Simulation summary

According to rev-vdW-DF2, MoClI<sub>3</sub> (P6<sub>3</sub>mc, #186) has a net magnetization of 0.40 μ_B/atom. At the PBEsol level, CoNi3Se4 (P-43m) (-1% biaxial strain in the (110) plane) shows a net magnetization of 0.17 μ_B/atom. At the r²SCAN level, inverse Heusler CoFe<sub>2</sub>Ge shows a net magnetization of 1.45 μ_B/atom. As measured, it has a saturation moment per atom of 1.25 μB (polycrystal, 5 K, SQUID magnetometry at 5 T). At the vdW-DF-C09 level, Ti4CrMoCo2 (P4/mmm) shows a net magnetization of 0.13 μ_B/atom. At the HSE06 level, CaMnIrGe2 (I-4m2) shows a net magnetization of 0.67 μ_B/atom. According to LDA, AlMn<sub>2</sub>B<sub>2</sub> MAB phase (Cmmm, #65) ((001) plane strained biaxially by +2.4%) has a net magnetization of 0.15 μ_B/atom. According to TM, rubidium iron bromide (Rb<sub>2</sub>FeBr<sub>5</sub>) (I4mm, #107) (remark: not the ground state) has a net magnetization of 0.62 μ_B/atom. According to r²SCAN, VTlCsF<sub>2</sub>Br<sub>4</sub> (I-4m2, #119) has a net magnetization of 0.11 μ_B/atom.